Computed values

Ti3Sn [Cmcm]
functional: DFT (PBEsol)
mean atomic volume: 17.3 Å3/atom

tetragonal GaPO4 (gallium orthophosphate) [I-4, no. 82]
functional: DFT (r2SCAN)
mean atomic volume: 14.8 Å3/atom
expt.: GaPO4 (P3121): volume 12.60 Å³/atom (173 K, diffraction)

SrTb2O4 [Pnma]
functional: DFT (r2SCAN)
mean atomic volume: 14.8 Å3/atom
expt.: volume 14.91 Å³/atom (diffraction)

tetragonal Fe4CoB2P [I4/mcm, no. 140]
functional: DFT (r2SCAN)
mean atomic volume: 9.5 Å3/atom

Ba3CaGa3 [P63/mmc]
functional: DFT (r2SCAN)
mean atomic volume: 33.8 Å3/atom

tetragonal HfTe4 [P4/mcc, no. 124]
functional: rev-vdW-DF2
mean atomic volume: 30.9 Å3/atom

orthorhombic La2TiO5 [Cmcm, no. 63]
functional: hybrid DFT (HSE06)
mean atomic volume: 15.8 Å3/atom
expt.: La2TiO5 (Pnma): volume 15.47 Å³/atom (diffraction)

tetragonal CeRu2Si2 [I4/mmm, no. 139]
functional: DFT (PBEsol)
mean atomic volume: 16.6 Å3/atom
expt.: volume 17.15 Å³/atom (diffraction)